Task: estimate the PBEsol result for tetragonal Al3Zr (100) (d_slab = 10.0 Å).
Answer: surface formation energy 1.86 J/m^2

Q: What does r2SCAN give for a nanosheet of NiBr2?
A: The CBM depth below vacuum is 4.82 eV.

Q: What does PBEsol give for orthorhombic Pb2Cs2Cl3Br3 (Amm2)?
A: The calculated VBM–CBM gap is 1.94 eV.
Experiment gives CsPbBr1.5Cl1.5 (alloy, Pnma) a band gap of 2.6 eV (diffuse reflectance).

Q: What does PBEsol give for the (100) surface of TiNbO4 (I-4m2) (3.9 Å film)?
A: The D(E) averaged from about 0.2 eV below to about 0.2 eV above EF is 0.398 states/eV per atom and the max. atomic spin moment ms is 0.000 Bohr magnetons.

Q: What does r2SCAN+SOC give for CsCl-type ScMg?
A: The D(E) averaged from about 0.4 eV below to about 0.4 eV above EF is 1.004 states/eV per atom.

Q: What does r2SCAN give for neutral interstitial H (H_i) in normal spinel Ga2MgO4 (28-atom supercell)?
A: The calculated maximum gap around the Fermi energy is 4.034 eV and the calculated energy separation between the highest filled and lowest empty states is 0.000 eV.

Task: estimate the optB88-vdW result for a Zr dopant on a Nb site (ZrNb) in trigonal NbSi2 (P3_112) (on 1 of 9 sublattice sites).
Answer: D(E) averaged from about 0.4 eV below to about 0.4 eV above EF 0.302 states/eV per atom

Q: What does HSE06 give for orthorhombic TiGeO4 (010) (Cmmm) (d_slab = 16.3 Å)?
A: The calculated VBM–CBM gap is 2.63 eV.